First-principles data

Task: estimate the DFT-HSE06 result for Cs2RhF5 in P4/mmm.
Answer: formation energy -2.42 eV per atom

Task: estimate the r2SCAN+SOC result for Mg₃Pt₂ZnGa₃ in P6̄2m, No. 189.
Answer: formation energy -0.53 eV per atom

Q: What does r2SCAN+SOC give for AuZnGe in F4̄3m, No. 216?
A: The formation energy is -0.08 eV per atom.

Q: What does SCAN give for B2 PdCu?
A: The formation energy is -0.13 eV per atom.
Measurements on it find a formation enthalpy of -25.3 kJ/mol.

Q: What does LAK give for Ca₂TlIO₆ in R3, No. 146 (remark: doubtful: it includes the strain energy of another functional's geometry)?
A: The formation energy is -1.84 eV per atom.

Task: estimate the SCAN result for TiNb2Si2 in P4/mbm (remark: doubtful: it includes the strain energy of another functional's geometry).
Answer: formation energy -0.79 eV per atom

Q: What does PET-OMat-S+D3(BJ) (machine-learned potential) give for half-Heusler TiPtSn?
A: The formation energy is -0.83 eV per atom.

Q: What does DFT-PBEsol give for HfZrCu in I4mm, No. 107?
A: The formation energy is -0.15 eV per atom.

Q: What does r2SCAN+rVV10 give for ZrCu₄Ga in F4̄3m, No. 216?
A: The formation energy is -0.16 eV per atom.

Task: estimate the SevenNet-0 (machine-learned potential) result for Ni3Sn-type La₃Al.
Answer: formation energy -0.22 eV per atom

Task: estimate the DFT-r2SCAN result for BaYSb in P4/nmm, No. 129.
Answer: formation energy -0.98 eV per atom

Task: estimate the AM05 result for InAl₃N₂As₂ in P3m1, No. 156 (remark: doubtful: it includes the strain energy of another functional's geometry).
Answer: formation energy -0.30 eV per atom

Task: estimate the DFT-PBEsol result for KIrSe2 in R3m.
Answer: formation energy -0.63 eV per atom

Task: estimate the DFT-r2SCAN result for Ti₄ZrC₄ in I4/m, No. 87.
Answer: formation energy -0.98 eV per atom

Task: estimate the r2SCAN+rVV10 result for OsOCl₂ in Immm, No. 71 (remark: doubtful: it includes the strain energy of another functional's geometry).
Answer: formation energy -0.84 eV per atom

Q: What does r2SCAN+rVV10 give for MoWO6 in P4/n?
A: The formation energy is -2.19 eV per atom.

Task: estimate the DFT-PBEsol result for Cu₂SnO₃ in Imm2, No. 44.
Answer: formation energy -0.77 eV per atom

Task: estimate the PET-OMat-S (machine-learned potential) result for CaHgI₂ in R3̄m, No. 166.
Answer: formation energy -1.31 eV per atom

Q: What does DFT-HSE06 give for LiCl3 in R-3m?
A: The formation energy is -0.87 eV per atom.

Task: estimate the WC result for SrZnSi₂N₄ in I4̄, No. 82.
Answer: formation energy -1.17 eV per atom

Task: estimate the MACE-MPA-0 (machine-learned potential) result for Zn₃CdSn₈ in Pm3̄m, No. 221.
Answer: formation energy 0.08 eV per atom

Task: estimate the MS2 result for Zr₂Se₃Te in P6̄m2, No. 187 (remark: doubtful: it includes the strain energy of another functional's geometry).
Answer: formation energy -1.15 eV per atom

Q: What does DFT-r2SCAN give for Cs₃Li₃P₂ in R3̄m, No. 166?
A: The formation energy is -0.56 eV per atom.

Q: What does DFT-HSE06 give for Ru₂Pd₄NiPtGe₄ in I4̄2m, No. 121?
A: The formation energy is -0.42 eV per atom.